First-principles data

We ran HSE12s on Ti7Au [P4/mmm] and found that its theoretical E_gap is 0.00 eV. When In2BiSbS6 [Pmn2_1] (+0.75% biaxial strain in the (100) plane) is calculated with mBJ, the theoretical E_gap is 2.28 eV. We ran DD-r2SCANH on bismuth tetratitanate [C2/m] (-2% biaxial strain in the (001) plane) and found that its theoretical E_gap is 3.93 eV. In experiments on unstrained Bi2Ti4O11 (monoclinic, C2/c), the optical gap is 3.24 eV (powder, UV-Vis diffuse reflectance). We ran r2SCAN+rVV10 on TiZnNi6 [Cmmm] (on the lattice of ZrTiNi6) and found that its theoretical E_gap is 0.00 eV. When In3AlSb2As2 [R3m] (+1.2% biaxial strain in the (0001) plane) is calculated with HSE06, the theoretical E_gap is 0.00 eV. When HfV4W [F-43m] is calculated with optB88-vdW, the theoretical E_gap is 0.00 eV. When CaSnF6 [P312] (at 4 GPa) is calculated with QSGW, the theoretical E_gap is 11.93 eV. When Bi2OS2 [P4/nmm] is calculated with rVV10, the theoretical E_gap is 1.00 eV. Experimentally, it has a band gap of 0.99 eV (tetragonal layered, CeOBiS2 type, powder, diffuse reflectance). We ran HSE06 on body-centered tetragonal zinc oxide and found that its theoretical E_gap is 2.35 eV. In the lab, ZnO (hexagonal) shows a band gap of 3.3 eV (298 K, direct, approximate). When RbNaTl2Si2 [P4mm] is calculated with r²SCAN, the theoretical E_gap is 0.00 eV. When Hg2Zn3S2Te3 [R3m] (+1.5% shear strain between [1-100] and [11-20]) is calculated with B3LYP+SOC, the theoretical E_gap is 0.22 eV. We ran PBEsol on TiSiC2 [R3m] (at 3 GPa) and found that its theoretical E_gap is 1.22 eV. We ran r2SCANh on wolframite-type magnesium tungstate [P2/c] (+1% biaxial strain in the (001) plane) and found that its theoretical E_gap is 4.70 eV. Experiment gives MgWO4 (P2/c) an optical gap of 4.17 eV (at an unstated temperature, by ultraviolet–visible spectroscopy, on a sample made by solid-state reaction). When LiPbSb [F-43m] is calculated with r²SCAN, the theoretical E_gap is 0.00 eV. We ran N12-SX on SrO4Br2 [Ccce] (on the lattice of SrO4Cl2) and found that its theoretical E_gap is 3.40 eV. We ran PBEsol on silica [I-42d] and found that its theoretical E_gap is 5.81 eV. Measurements on SiO2 (amorphous, fused silica) find a band gap of 9.0 eV (298 K).